Within DFT-r2SCAN, CaZn2 (P63/mmc) is found to have a formation energy from the elements of -0.3 eV atom⁻¹. When CaZn2 (Imma) is measured, the formation enthalpy is -22.5 kcal/mol (298 K).
Within DFT-HSE06, In2Se3 (Cm) (carriers: both) is found to have a minimum same-k energy spacing between the topmost valence band and the next near the valence band maximum in HSE06 of 0.04 eV, an electron–hole directional contrast (HSE06) of 35.6 and a HSE06 max(⟨m_e*⟩, ⟨m_h*⟩) of 1.09 mₑ.
Within r2SCAN+U, Ba2CuWO6 (I4/mmm) (temperature: 300) is found to have a four-phonon contribution to the total scattering rate of heat-carrying phonons at 300 K (BTE, r2SCAN+U) of 10.8 % and a mean free path at which the normalized cumulative κ_ph reaches 0.5 at 300 K in r²SCAN+U BTE calculations of 16.5 nm.
Hf2Al5Si (P-4m2) was studied in DFT-r2SCAN, where its net spin moment equals 0.0 Bohr magnetons per atom.
Within r2SCAN, without spin-orbit coupling, KYTe2 (R-3m) is found to have a m_e* of 0.53 mₑ.
Cs8HgIn10 (P4/nnc) was studied in DFT-r2SCAN, where its average volume per atom equals 48 Å³/atom.
Within r2SCAN+rVV10, a (100)-oriented surface of In4BiTe2 (I41/amd) is found to have an E_surf of 0.4 J m⁻².
orthorhombic magnesium germanium nitride (Pna21) was studied in DFT-HSE06, where its net spin moment equals 0.0 Bohr magnetons per atom.
PbReO4F (P-1) was studied in r2SCAN+rVV10, where its K_0 equals 22 GPa.
Within r2SCAN+D4, germanium(IV) selenide (GeSe2) (Ibam) is found to have a calculated Kane energy at the minimum direct band gap of 0.01 eV.
Within an optimally tuned hybrid (PBE-based, with a spin-orbit correction), orthorhombic lanthanum gallium oxide is found to have a calculated lowest direct band gap minus fundamental band gap from the optimally tuned hybrid of 0.08 eV.
Within DFT-r2SCAN, GeNBr (Pca21) is found to have a net spin moment of 0.0 Bohr magnetons per atom.
Mo3O8F2 (P1) was studied in DFT-r2SCAN, where its average volume per atom equals 13 Å³/atom.
Within rev-vdW-DF2, Sr2SnAsF3 (P3m1) is found to have a formation energy from the elements of -2.8 eV atom⁻¹.
Within DFT-r2SCAN, magnesium aluminium oxide (MgAl2O4) (Imma) is found to have an electronic contribution to the dielectric constant from r2SCAN of 2.97. Experimentally, MgAl2O4 (Fd-3m) has an electronic permittivity of 2.96 (square of refractive index).
Hg3ZnS4 (P3121) was studied in r2SCAN+rVV10, where its formation energy from the elements equals -0.3 eV atom⁻¹.
Within DFT-r2SCAN, MgV2O4 (I41/amd) is found to have an average volume per atom of 11 Å³/atom. Experiment gives MgV2O4 (Fd-3m) a volume of 10.66 Å³/atom (diffraction).
Within Boltzmann equation in PET-MAD, on a structure that the potential relaxed and DFT didn't, Sr3PtGe2Te3O18 (P312) (temperature: 300) is found to have a Tr(κ_L)/3 at 300 K (BTE, ML interatomic potential) of 5.82 W/m-K, a lattice thermal conductivity along the most conductive direction at 300 K from the Boltzmann transport equation with a machine-learned potential of 7.23 W/m-K, a min. principal κ_L (300 K, BTE, MLIP) of 2.99 W/m-K, a ratio of maximum to minimum directional lattice thermal conductivity at 300 K from the Boltzmann transport equation with a machine learning interatomic potential of 2.42, a MLIP-BTE average κ_lat at 300 K with no isotope scattering of 5.90 W/m-K and an average phonon broadening relative to mode frequency at 300 K from the BTE with a machine-learning force field of 1.06 %.
Within DFT-r2SCAN, Sr6Ca2ScO9 (P-31m) is found to have a net spin moment of 0.0 Bohr magnetons per atom.
Within r2SCAN+U, TiTaO4 (P21/c) is found to have an average volume per atom of 11 Å³/atom.
Within perturbation theory (r2SCAN), CaPb4Te5 (I4/m) (temperature: 600, bands: hse06, carriers: holes, doping: 19) is found to have an AMSET input high-frequency relative permittivity of 17.2.
CdGaSbS (Pmn21) (wavelength: 530, thickness: 600, diameter: 10, bias: 0.5, gap: HSE06, bands: semilocal, shift: 0.37) was studied in a photodiode's simulation (drift-diffusion from r2SCAN+rVV10 and HSE06, with an input set by hand) (remark: with an input set by hand), where its PD bandwidth equals 70.49 GHz, its QE (λ = 530 nm) equals 89 %, its bandwidth-efficiency product equals 62.97 GHz and its J_sat equals 10880.7 A/cm².
Within DFT-r2SCAN, PtSiP4 (P21/c) is found to have an average volume per atom of 16 Å³/atom.
Within DFT-HSE06, GaGe2SbTe6 (P312) is found to have a calculated min. direct gap of 1.03 eV.
Within r2SCAN+rVV10 with the gap of HSE06, with independent particles, Ga5Al10Sb8As7 (C2) is found to have a largest principal refractive index in the long-wavelength limit of 3.19 and an E_0 (Wemple-DiDomenico model) of 4.1 eV.
NbBeB (P63/mmc) was studied in DFT-r2SCAN, where its K_0 equals 235 GPa.
Hg3Te2I2 (Cmm2) was studied in DD-r2SCANH with spin-orbit coupling, where its E_g^dir − E_g (DD-r2SCANH) equals 0.01 eV.
Na8Li(CN2)3(N3)3 (P4/mmm) was studied in DFT-r2SCAN, where its density equals 2.05 g cm⁻³, its formation energy with respect to competing phases equals 35 meV per atom and its E_coh equals 4.25 eV atom⁻¹.
Within DFT-r2SCAN, a (01-12)-oriented surface of Pt3B2 (R-3c) is found to have an E_surf of 1.4 J m⁻².
NaLaFe6Pt2Sb24 (R-3) was studied in DFT-r2SCAN, where its electronic contribution to the dielectric constant from r2SCAN equals 27.02.
Within r2SCAN+U, Tl2HfMo3O12 (R32) is found to have an average volume per atom of 16 Å³/atom.
Within r2SCAN+rVV10, GeSbSe (Cmm2) is found to have a K_0 of 25 GPa.